First-principles data

Calculations on Mo2W5 (R-3m) with DFT (PBEsol) yield a volume of 15.6 Å³ per atom.

With DFT (r2SCAN), we obtain for Nb3Co3Al2 (R32) a volume of 14.1 Å³ per atom.

Calculations on CdS (P63mc) with Stillinger-Weber (force field) yield a volume of 24.8 Å³ per atom. When CdS (F-43m) is measured, the volume is 24.81 Å³/atom (diffraction).

With r2SCAN+D3(BJ)-ATM, we obtain for ScKSnS4 (Imma, orthorhombic) a volume of 25.6 Å³ per atom.

Calculations on Hf3ZrPd4Ge4 (Cm) (-1% uniaxial strain along [100]) with PET-OMat-S (machine-learned potential) yield a volume of 17.7 Å³ per atom.

With hybrid DFT (HSE06), we obtain for CdHgZn2S4 (C2, monoclinic) a volume of 22.6 Å³ per atom.

Calculations on RbTlCu2H4 (F-43m, cubic) with DFT-LDA yield a volume of 13.1 Å³ per atom.

Calculations on Cu3NbTe4 (I-42m, tetragonal) with hybrid DFT (HSE06) yield a volume of 27.4 Å³ per atom.

With PET-OMat-S (machine-learned potential), we obtain for Ti2VIr2CoAl2 (I222, orthorhombic) a volume of 14.1 Å³ per atom.

Calculations on Pb4GaTaO8 (Cmmm, orthorhombic) (at 4 GPa) with DFT (r2SCAN) yield a volume of 14.0 Å³ per atom.

With rev-vdW-DF2, we obtain for alpha-GeSe (Pnma) (-1.5% biaxial strain in the (001) plane) a volume of 23.4 Å³ per atom. Measurements on unstrained GeSe (Pnma) find a volume of 22.57 Å³/atom (diffraction).

Calculations on NbMo3CN3 (P3m1, trigonal) (+1.6% biaxial strain in the (0001) plane) with DFT (PBEsol) yield a volume of 10.4 Å³ per atom.

With PET-MAD-S 1.6 (machine-learned potential), we obtain for Ga4Al3As7 (R3, rhombohedral) a volume of 22.9 Å³ per atom.

With GFN1-xTB (tight binding), we obtain for Pb5MgSe3Te3 (P3m1, trigonal) a volume of 27.0 Å³ per atom.

With DFT (r2SCAN), we obtain for LaNiO6Br (P312) (remark: not the ground state; doubtful: two programs disagree under PBEsol) a volume of 12.7 Å³ per atom.

Calculations on SrPbGe2O6 (Fm-3m, cubic) (-0.75% uniaxial strain along [111]) with DFT (PBEsol) yield a volume of 11.2 Å³ per atom.

Calculations on Cd2SnHg3Te6 (Cm, monoclinic) with PET-OMAD-S (machine-learned potential) yield a volume of 27.6 Å³ per atom.

Calculations on Mg3La4Sn (R-3m, rhombohedral) with DFT (PBEsol) yield a volume of 29.6 Å³ per atom.

Calculations on Ca3TaO6 (C2/m, monoclinic) (+3% biaxial strain in the (100) plane) with DFT (PBEsol) yield a volume of 13.9 Å³ per atom.

Calculations on CoV (Pm-3m, cubic) with OFR2 yield a volume of 11.8 Å³ per atom.

With DFT (PBEsol), we obtain for In3AlAs4 (P1) a volume of 26.8 Å³ per atom.

With EAM (force field), we obtain for CoNiFeCu (Pmm2, orthorhombic) (-1.5% biaxial strain in the (001) plane) a volume of 11.2 Å³ per atom.

Calculations on BS (P63mc) with DFT-LDA yield a volume of 11.3 Å³ per atom.

With optB86b-vdW, we obtain for Hf2N2Se (P63/mmc, hexagonal) a volume of 14.8 Å³ per atom.

With DFT-LDA, we obtain for TaF3Cl (Pm-3m, cubic) a volume of 12.7 Å³ per atom.

Calculations on KBa2O6I (R-3, rhombohedral) with MACE-MPA-0 (machine-learned potential) yield a volume of 16.9 Å³ per atom.

With HSE06+D3, we obtain for CBr4 (I-42m, tetragonal) (at 1 GPa) a volume of 28.8 Å³ per atom. In the lab, CBr4 (C2/c) at ambient pressure shows a volume of 31.88 Å³/atom (diffraction).

With SevenNet-l3i5 (machine-learned potential), we obtain for Be2CuInTe4 (I-42m, tetragonal) a volume of 27.3 Å³ per atom.

Calculations on AgCu2S2O10 (C2/m) (-3% uniaxial strain along [010]) with DFT (r2SCAN) yield a volume of 11.8 Å³ per atom.

Calculations on RhCu4Al5 (C2/m, monoclinic) (+4.5% biaxial strain in the (010) plane) with DFT (PBEsol) yield a volume of 14.6 Å³ per atom.

Calculations on Zr4NiIn (P4/mcc, tetragonal) (at 6 GPa) with DFT (PBEsol) yield a volume of 19.1 Å³ per atom.

With DFT (r2SCAN), we obtain for HfTiV2Ge2 (Cmcm, orthorhombic) a volume of 15.7 Å³ per atom.